A sheet of WMoS2Se2 (+3.2% biaxial strain in its plane) was studied in PET-OMAD-S (machine-learned potential) (remark: without LO-TO splitting), where its top optical phonon equals 413 cm-1. SnS2 (space group Pa-3) was studied in PET-MAD-S 1.6 (machine-learned potential) (remark: without LO-TO splitting), where its top optical phonon equals 319 cm-1. Experiment gives SnS2 (P-3m1) a highest zone-centre phonon of 339 cm⁻¹ (single crystal, room-temperature far-infrared reflectivity).